Computed values

When Hf2Sn3S10 in C2/m is calculated with r2SCAN+D3(BJ), the hole mass (harmonic mean over directions) is 0.802 m_e.
When alpha-CO (at 0.5 GPa) is calculated with r2SCAN+D3(BJ), the volume is 18 Å³ per atom.
We ran PBEsol on ordered Si0.5Ge0.5 in P3m1 and found that its volume is 21 Å³ per atom.
When Ti2WC2 in P4/mbm is calculated with vdW-DF2, the volume is 12 Å³ per atom.
We ran HSEsol on TaNTe in P4/nmm (on the lattice of UNTe) and found that its calculated band gap is 0.0 eV.
We ran PBEsol on InGa5P6 in Pmm2 (+1.5% shear strain between [100] and [010]) (remark: doubtful) and found that its mean electron effective mass is 0.19 electron masses.
We ran HSE06+D3 on CIN in P4/nmm and found that its volume is 30 Å³ per atom.
When Ru4IrPtNi2Al8 in Fmm2 is calculated with r²SCAN, the density of states within about 0.4 eV of the Fermi level is 0.254 states/eV per atom.
When ordered CdSe0.8Te0.2 in R3m is calculated with HSE06, the calculated band gap is 0.9 eV. Experimentally, CdSe0.8Te0.2 (alloy, P63mc) has a band gap of 1.56 eV (film, optical absorption).
We ran r²SCAN on Co2AgNi5 in P2 (-0.75% biaxial strain in the (001) plane) and found that its longest distance from Ag to its first shell of neighbours is 2.573 Å and its strain normal to the (001) plane is 0.468 %.
When Cd2ZnS2Se in Cmc2_1 is calculated with MS0 (remark: doubtful: it includes the strain energy of another functional's geometry), the formation energy is -0.7 eV per atom.
We ran PBEsol+DMFT on infinite-layer SrCuO2 and found that its largest lasting moment of a d shell in the paramagnet is 0.165 μB, its largest instantaneous moment of a d shell is 0.751 μB and its mass enhancement of the quasiparticles is 1.603.
We ran r²SCAN on Au3Ag2Zn in Cmmm and found that its formation energy is -0.1 eV per atom.
We ran PBEsol on MgZnSi in P6_3/mmc and found that its formation energy is 0.0 eV per atom.
We ran MVS on Ba2AgAu4Sb3 in P-4m2 (+2.25% uniaxial strain along [110], other dimensions held) and found that its calculated band gap is 0.0 eV.
When ordered In0.6Al0.3Ga0.1P in Pm (-4.5% biaxial strain in the (100) plane) is calculated with r²SCAN, the volume is 22 Å³ per atom.